Simulation summary

According to LDA, Mo (Im-3m) has an average DOS within approximately ±0.4 eV of the Fermi level of 0.670 states/eV per atom, a direction-averaged Drude plasma frequency of 9.087 eV and a ρ_0λ averaged over transport directions of 5.639 10⁻¹⁶ Ω m². As measured, Mo (Im-3m) has a plasma energy of 7.2 eV (295 K, Drude fit). As measured, Mo (Im-3m) has a product of resistivity and mean free path of 7.7 10⁻¹⁶ Ω m² (film, 295 K, by Fuchs' model, Fuchs-Sondheimer fit of resistivity against thickness).